crystal  space group  method  remark  result  experimental value
zircon VLuO$_{4}$  -  optB88-vdW  -  lattice constant a 7.056 Å; cell parameter along the c axis 6.252 Å  a = 7.024, c = 6.229 Å (single crystal, 296 K, single-crystal XRD)
alpha-Al$_{2}$O$_{3}$  R-3c, rhombohedral  rVV10  -  lattice constant a 4.825 Å; cell parameter along the c axis 13.147 Å  a = 4.758, c = 12.991 Å (sapphire, 298 K)
orthorhombic In$_{4}$Te$_{3}$ (indium telluride)  Pnnm, orthorhombic  MS2  -  lattice constant a 12.725 Å; lattice parameter b 15.384 Å; cell parameter along the c axis 4.484 Å  a = 12.749 Å (single crystal, single-crystal X-ray diffraction, on the paper's own axes)
cubic CeSn$_{3}$ intermetallic  Pm-3m, cubic  RPBE  -  lattice constant a 4.769 Å  a = 4.721 Å
layered perovskite RuSr$_{2}$O$_{4}$  -  BEEF-vdW  -  lattice constant a 3.909 Å; cell parameter along the c axis 12.963 Å  a = 3.87, c = 12.743 Å (body-centred tetragonal K2NiF4 type, powder, 300 K, x-ray diffraction)
CuH  P63mc  rVV10  -  lattice constant a 2.878 Å; cell parameter along the c axis 4.640 Å  a = 2.89, c = 4.61 Å (wurtzite, X-ray and neutron diffraction)
C14 ScFe2  P63/mmc  revTPSS  -  lattice constant a 4.851 Å; cell parameter along the c axis 7.956 Å  a = 4.954, c = 8.104 Å (powder, energy-dispersive XRD at zero pressure)
CuSe3Br  Pmna  B3LYP  -  lattice constant a 14.656 Å; lattice parameter b 5.327 Å; cell parameter along the c axis 7.670 Å  a = 14.363, b = 4.488, c = 7.696 Å (diffraction, on the paper's own axes)
monoclinic Ca$_{5}$B$_{3}$O$_{9}$F  Cm, monoclinic  LDA  -  lattice constant a 8.000 Å; lattice parameter b 15.774 Å; cell parameter along the c axis 3.463 Å; lattice parameter β 100.55 deg  a = 8.129, b = 16.051, c = 3.539 Å (diffraction structure determination, on the paper's own axes)
Ba2TiO4  P21/c  rVV10  -  lattice constant a 6.186 Å; lattice parameter b 7.724 Å; cell parameter along the c axis 11.922 Å; lattice parameter β 117.50 deg  -
scheelite-type CaMoO4  I41/a  B3LYP  -  lattice constant a 5.286 Å; cell parameter along the c axis 11.585 Å  a = 5.226, c = 11.43 Å (scheelite, 298 K, X-ray diffraction)
monoclinic AlI$_{3}$ (aluminum iodide)  P2$_{1}$/c, monoclinic  BLYP  it relaxed far from the starting structure  lattice constant a 15.254 Å; lattice parameter b 11.222 Å; cell parameter along the c axis 20.682 Å; lattice parameter β 111.93 deg  -